First-principles data

crystal; symmetry; case; theory; remark; result; measured
FeO; Fm-3m; on the r2SCAN+U structure; DFT-HSE06; -; calculated least direct gap 2.62 eV; -
zinc-blende InSb; F-43m; -; PET-OMAD, Reuss's bound at 300 K, on a structure that the potential relaxed and DFT didn't; -; bulk modulus 39 GPa; bulk modulus = 47.4 GPa (zincblende)
Cd1 Cs2 Ge3 S8; P212121; -; LAK; -; calculated least direct gap 2.93 eV; band gap = 3.38 eV (orthorhombic)
gillespite (BaFeSi4O10); -; -; r2SCAN0; -; spin moment of Fe 3.50 μB; -
TlSe-type TlInSe2; -; using the r2SCAN-rVV10 relaxed structure; DFT-HSE06; -; calculated least direct gap 1.10 eV; smallest direct gap = 1.36 eV (TlSe type, single crystal, forbidden direct transition fit, optical absorption)
Bi1 P1 S4; Ibca; -; DFT-PBEsol; -; calculated least direct gap 1.28 eV; -
Cu1 In1 Te2; I-42d; -; optB86b-vdW; -; "lattice constant a 6.244 Å; lattice constant c 12.535 Å"; a = 6.167 Å (chalcopyrite)
Ni1 O1; Fm-3m; DFT+U geometry obtained with the r2SCAN functional; r2SCAN+U with independent particles and HSE06's gap, where absorption reaches 1 per μm; by direct transitions alone, 0.51 eV above the indirect gap; calculated optical gap 4.99 eV; band gap = 3.6 eV (direct)
LiIO3; P63; on the r2SCAN structure; r2SCAN with spin-orbit coupling, by independent particles and with the shift to HSE06's gap, at long wavelengths; -; "refractive index 1.92; birefringence 0.212"; refractive index = 1.86 (single crystal), size of the birefringence = 0.15 (α, single crystal, approximate, no - ne)
Cu2 S4 Sn1 Tl2; Ibam; -; HSE06+D3; -; "lattice constant a 5.280 Å; lattice constant b 11.132 Å; lattice constant c 13.290 Å"; a = 5.379, b = 11.268, c = 13.413 Å (175 K, diffraction, on the paper's own axes)
ZrGeTe4; Cmc21; -; DFT-HSE06; -; formation energy -0.6 eV per atom; -
BiTeI; P3m1; -; revPBE+D3; -; static dielectric constant 28; -
monazite-type SrSeO4; -; -; PBE0; -; "lattice constant a 6.907 Å; lattice constant b 7.385 Å; lattice constant c 8.669 Å; cell angle β 126.74 degrees"; b = 7.34 Å (single crystal, single-crystal X-ray diffraction, on the paper's own axes)
Gd5 Si3; P63/mcm; -; MACE-MPA-0 (a learned potential that was trained on PBE), at its own relaxed structure and not DFT's; -; formation energy -0.7 eV per atom; -
corundum-type V2O3; R-3c; -; PBE+U; -; volume 10 Å³ per atom; volume = 9.91 Å³/atom (diffraction)
MnGa4; Im-3m; -; r2SCAN0; -; formation energy 0.1 eV per atom; -
Eu2 Ge2 O1 S6 Zn1; P-421m; -; r2SCAN+D3; -; volume 22 Å³ per atom; -
rocksalt LaSe; Fm-3m; -; DFT-PBE; -; formation energy -2.0 eV per atom; formation enthalpy = -398.5 kJ/mol, or -2.065 eV/atom (298.15 K, derived from measured atomisation enthalpy, Knudsen effusion mass spectrometry)
CaSnSiO5; C2/c; -; revPBE; -; calculated least direct gap 3.19 eV; -
macedonite (PbTiO3); -; -; r2SCANh; -; calculated least direct gap 4.00 eV; -
B6 La1; Pm-3m; -; AM05; -; calculated band gap 0.0 eV; -
cyanospinel K2Cd(CN)4; -; -; r2SCAN0; -; lattice constant a 12.855 Å; a = 12.84 Å (spinel)
ilmenite NiTiO3; R-3; -; revPBE+D3; D3 may have made this false; calculated least direct gap 1.35 eV; -
CeB6; Pm-3m; -; PBE+D3; -; volume 10 Å³ per atom; volume = 10.16 Å³/atom (338 K, diffraction)